Calculated properties

CdHg2SeTe2 (Imm2), under an applied pressure of 3 GPa | DFT-PBEsol | atomic volume 30.5 Å³/atom
CaBi2S4 (C2/m) | DFT-PBEsol | atomic volume 27.4 Å³/atom
ZrBaN2 (I-42d) | mBEEF | atomic volume 19.5 Å³/atom
SnNi2Au2Sb (I4mm) | SOGGA11 | atomic volume 18.1 Å³/atom
AgCs2PBr6 (Fm-3m) | hybrid DFT (HSE06) | atomic volume 32.3 Å³/atom
IrRhPt10 (I4/mmm) | vdW-DF3-opt2 | atomic volume 15.1 Å³/atom
HfAg2LiNaS4 (P-42m) | DFT-PBEsol | atomic volume 24.0 Å³/atom
cotunnite HfO2 (Pnma), -2.4% biaxial strain in the (001) plane | DFT (r2SCAN) | atomic volume 9.6 Å³/atom; vs experiment: unstrained HfO2 (P21/c): volume = 11.53 Å³/atom (diffraction)